Task: estimate the EAM (force field) result for Mo6CoCu in Pm-3, no. 200.
Answer: K0 200 GPa

Task: estimate the CHGNet 0.3.0+D3(BJ) (machine-learned potential) result for β-GaSe in P63/mmc (-1.2% biaxial strain in the (0001) plane).
Answer: elastic strain energy 1.597 meV/atom and average in-plane normal stress (+ tensile, − compressive) -0.961 GPa

Q: What does PBE+D3(BJ) give for InAlAsSb in P3m1?
A: The computed bandgap energy is 0.0 eV.

Task: estimate the DFT (PBEsol) result for MgZnO2 in P-6m2, no. 187 ((10-10) plane strained biaxially by -1.5%).
Answer: mean atomic volume 11 Å³/atom

When unstrained ZnO (P63mc) is measured, the volume is 11.90 Å³/atom (293 K, diffraction).
Q: What does rigid-ion Morse (force field) give for rock-salt ZnO ((111) plane strained biaxially by +1%)?
A: The mean atomic volume is 9 Å³/atom.

Q: What does SevenNet-l3i5 (machine-learned potential) give for Ni3Pd in P6_3/mmc, no. 194 (remark: without LO-TO splitting)?
A: The top zone-centre optical mode is 261 cm^-1.

As measured, Ag (Fm-3m) has a bulk modulus of 103.6 GPa (single crystal, from (C11+2C12)/3, ultrasonic).
Q: What does CHGNet 0.3.0 (machine-learned potential) give for fcc Ag?
A: The K0 is 74 GPa.

Q: What does DFT (PBEsol) give for HgZnS2 in P63mc (on the lattice of HgZnSe2)?
A: The K0 is 32 GPa.

Experiment gives unstrained CdSnO3 (Pnma) a band gap of 3.0 eV (powder).
Q: What does DFT (PBEsol) give for CdSnO3 in R32, no. 155 (lattice fixed to that of ZnSnO3)?
A: The computed lowest direct band-gap energy E_dir is 1.005 eV.

Q: What does DFT (PBEsol) give for RuPb2 in Pnnm, no. 58 (lattice fixed to that of RuSb2)?
A: The mean NN distance is 2.578 Å and the avg. NN distance at the Pb site (6 neighbors) is 2.880 Å.

Q: What does DFT (PBEsol) give for SnSi5Ge6 in P3m1, no. 156 ((0001) plane strained biaxially by +3%)?
A: The mean atomic volume is 24 Å³/atom.

Task: estimate the DFT-LDA result for ZnSiN2 in P-6m2, no. 187.
Answer: electronic density of states near the Fermi level (within about 0.2 eV) 0.268 states/eV per atom and average Fermi velocity 5.332 10⁵ m/s

Task: estimate the r2SCAN meta-GGA result for L12 Pt3Sn in Pm-3m, no. 221.
Answer: electronic density of states near the Fermi level (within about 0.2 eV) 0.280 states/eV per atom, average Fermi velocity 3.257 10⁵ m/s, GH 66.63 GPa, VRH-averaged elastic modulus E 181.9 GPa, C11 299.6 GPa and C12 187.0 GPa

Task: estimate the r2SCAN meta-GGA result for Rh2Cu in I4/mcm, no. 140 ((100) plane strained biaxially by +1.5%).
Answer: electronic density of states near the Fermi level (within about 0.2 eV) 0.872 states/eV per atom, DOS spin polarization near EF -57.35 % and largest local spin magnetic moment μ_spin 1.148 Bohr magnetons

Q: What does DFT (PBE) give for In3GaTe4 in I422, no. 97 ((001) plane strained biaxially by +3%)?
A: The elastic strain energy is 5.762 meV/atom and the average in-plane normal stress (+ tensile, − compressive) is 1.048 GPa.

Task: estimate the DFT (PBE) result for NaSrP in P-62m (-1% biaxial strain in the (0001) plane).
Answer: mean atomic volume 25 Å³/atom